{"compound": "YN", "space_group": "P63/mmc", "method": "r²SCAN", "static ε_r": 35.7}
{"compound": "AgNiGaF₆", "space_group": "P3̄1c", "method": "r2SCAN+U and HSE06", "static ε_r": 5.4}
{"compound": "barium nickel fluoride (BaNiF₄)", "space_group": "Cmc2₁", "method": "r2SCAN+U and HSE06", "static ε_r": 9.9}
{"compound": "CdAs2", "space_group": "I4122", "measured": "static permittivity = 17 (in the basal plane, 295 K, far-infrared reflectivity)", "method": "r2SCAN and r2SCAN+rVV10", "static ε_r": 17.7}
{"compound": "epsilon-InSe", "space_group": "P-6m2", "measured": "InSe (phase not stated): static permittivity = 10.6", "method": "r2SCAN and r2SCAN+rVV10", "static ε_r": 9.7}
{"compound": "AgCoF3", "space_group": "R-3c", "method": "r2SCAN+U and HSE06", "static ε_r": 10.1}
{"compound": "CaMg₄S₅", "space_group": "C2/m", "method": "r²SCAN", "static ε_r": 15.1}
{"compound": "PZT 50/50 (Pb₂ZrTiO₆)", "space_group": "R3m", "measured": "PbZr0.5Ti0.5O3 (alloy): static permittivity = 625 (bulk ceramic)", "method": "r²SCAN", "remark": "has imaginary modes", "static ε_r": 124.0}
{"compound": "TiNb(PO4)3", "space_group": "R3c", "method": "r²SCAN", "static ε_r": 12.6}
{"compound": "CaBe₂P₂", "space_group": "P3̄m1", "method": "r²SCAN", "static ε_r": 14.2}
{"compound": "alpha-zinc chloride", "method": "r2SCAN and r2SCAN+rVV10", "static ε_r": 5.2}
{"compound": "Fe₂Cr(PO₄)₃", "space_group": "R3̄c", "method": "r2SCAN+U and HSE06", "static ε_r": 9.3}